First-principles data

Calculations on HfZrSi4C6 in Cm with hybrid DFT (HSE06) yield a calculated direct gap E_g,dir of 1.171 eV and a median energy of optical excitations of 5.565 eV.
Calculations on Ti8Mn3Ag in P4/mmm with PET-OMat-S (machine-learned potential) yield a bulk elastic modulus of 127 GPa.
With DFT (PBEsol), we obtain for wurtz-stannite AgCd2GaS4 ((001) biaxial strain, ε = -4.5%) a CBM effective mass of 0.12 m₀.
With hybrid DFT (HSE06), we obtain for Cd2InVAs4 in I-4 (+1.5% biaxial strain in the (001) plane) (remark: doubtful: the k-points may have missed a band edge, or a crossing of bands) a calculated direct gap E_g,dir of 0.975 eV.
Calculations on ScTi3Co8 in R3m with DFT (PBEsol) yield a mean density of states in a window of roughly ±0.4 eV centred on E_F of 1.332 states/eV per atom.
With DFT (PBEsol), we obtain for Li4CuBr5 in R3m (-1% [11-20] uniaxial strain) a direction-averaged hole mass m_h (harmonic mean) of 1.081 m₀, an E(ε) − E(0) of 0.193 meV/atom and a uniaxial stress (+ tensile, − compressive) of -0.231 GPa.
Experimentally, FeCl3 (R-3) has an ordered moment of 4.3 μB (for Fe, 4.2 K, neutron diffraction). Calculations on molysite (FeCl3) in R-3 with MS2 (remark: not the ground state) yield a mean density of states in a window of roughly ±0.2 eV centred on E_F of 0.662 states/eV per atom, a near-E_F spin polarization of -100 % and a maximum local spin moment of 0.885 Bohr magnetons.
With DFT (r2SCAN), we obtain for Ni3InSnS2 in R-3m ((0001) biaxial strain, ε = -1.5%) a mean density of states in a window of roughly ±0.2 eV centred on E_F of 0.431 states/eV per atom, an E(ε) − E(0) of 3.553 meV/atom and a mean in-plane stress σ_∥ (positive = tensile) of -2.494 GPa.
Calculations on TaMoSSe3 in P-3m1 (at 8 GPa) with r2SCAN+rVV10 yield a mean density of states in a window of roughly ±0.4 eV centred on E_F of 0.326 states/eV per atom.
With HSE06+D3(BJ), we obtain for C6H18B3Cl6N3Ge3 in R3c a bulk elastic modulus of 10 GPa.
Calculations on SrAlGeH in P3m1 ((10-10) plane strained biaxially by +2%, remaining dimensions unchanged) with SevenNet-0 (machine-learned potential) yield a lowest ω_opt(Γ) (< 0 if imaginary) of 75.68 cm^-1.
With SevenNet-l3i5 (machine-learned potential), we obtain for Ti3Mo5 in Im-3m a lowest ω_opt(Γ) (< 0 if imaginary) of 120.3 cm^-1.
With DFT (r2SCAN), we obtain for Pd7PbP2 in I4/mmm (-2.4% biaxial strain in the (001) plane) (remark: doubtful) a mean density of states in a window of roughly ±0.2 eV centred on E_F of 0.395 states/eV per atom.
With optB88-vdW, we obtain for NiAgB2F8 in P-3m1 a total magnetic moment per atom of 0.10 μB per atom.
Calculations on Au8Zn2Ga in C2/m with DFT (PBEsol) yield a ΔH_f of -0.14 eV per atom.
Experimentally, unstrained Co2FeSi (L2_1 full Heusler, Fm-3m) has an ordered moment of 2.6 μB (for Fe, 300 K, XMCD at L2). With MGGAC, we obtain for L21 Co2FeSi (-1.5% [111] uniaxial strain) a mean density of states in a window of roughly ±0.2 eV centred on E_F of 0.174 states/eV per atom, a mean Fermi speed of 9.051 10⁵ m/s, a near-E_F spin polarization of 60.10 % and a maximum local spin moment of 3.121 Bohr magnetons.